Computed values

Formula; Space group; Case; Theory; Result; lab value
Zn2Ga3AlO8; R-3m, #166; neutral Al antisite on the Ga site (Al_Ga), 28 atoms per supercell; HSE06@PBE; "computed largest energy gap near the Fermi level 4.710 eV; computed E_gap (HOMO-LUMO) 4.710 eV"; -
CuPt-ordered InAlP2; R3m, #160; neutral In antisite on the Al site (In_Al), 28 atoms per supercell; HSE06@PBE; "computed largest energy gap near the Fermi level 2.090 eV; computed E_gap (HOMO-LUMO) 2.090 eV"; Al0.5In0.5P (alloy, F-43m): smallest direct gap 2.69 eV (film, 5 K)
Cd6S5Se; Cm; -; r²SCAN; "computed largest energy gap near the Fermi level 1.431 eV; computed E_gap (HOMO-LUMO) 1.431 eV"; -
B4NP3; Pmm2, #25; neutral interstitial Li atom (Li_i), 32 atoms per supercell; HSE06; "computed largest energy gap near the Fermi level 1.411 eV; computed E_gap (HOMO-LUMO) 0.000 eV"; -
Sc2InAlN4; Pmmm, #47; -; r²SCANh; "computed largest energy gap near the Fermi level 1.962 eV; computed E_gap (HOMO-LUMO) 1.962 eV"; -
rock-salt BaS; -; -; r²SCANh; "computed largest energy gap near the Fermi level 3.160 eV; computed E_gap (HOMO-LUMO) 3.160 eV"; band gap 3.81 eV (NaCl type, single crystal, 2 K, indirect, X conduction band to Γ valence band)
InGaAl2N4; P-42m; Ti substituting for Ga, 1 in 4; HSE03; "computed largest energy gap near the Fermi level 2.321 eV; computed E_gap (HOMO-LUMO) 0.696 eV; net spin magnetic moment per cell 0.981 μB; maximum local spin moment 0.887 μB"; -
W2SSe3; P-1; neutral Se-on-S antisite, 24-atom cell; PBE+D3(BJ); "computed largest energy gap near the Fermi level 0.826 eV; computed E_gap (HOMO-LUMO) 0.826 eV"; -
Zn3Si2GeN6; P31m, #157; Si-site In (In_Si), substitution level 1/6; mBJ; "computed largest energy gap near the Fermi level 0.893 eV; computed E_gap (HOMO-LUMO) 0.000 eV"; -
InAl2N3; P3m1, #156; neutral interstitial O atom (O_i), 36 atoms per supercell; HSE06@PBE; "computed largest energy gap near the Fermi level 1.781 eV; computed E_gap (HOMO-LUMO) 1.781 eV"; -
Mg2GeSiN4; Pc; -; HSE06@PBE; "computed largest energy gap near the Fermi level 4.575 eV; computed E_gap (HOMO-LUMO) 4.575 eV"; -
Cd2ZnSTe2; P3m1, #156; neutral Cd antisite on the Zn site (Cd_Zn), 24 atoms per supercell; PBE+D3(BJ); "computed largest energy gap near the Fermi level 0.307 eV; computed E_gap (HOMO-LUMO) 0.307 eV"; -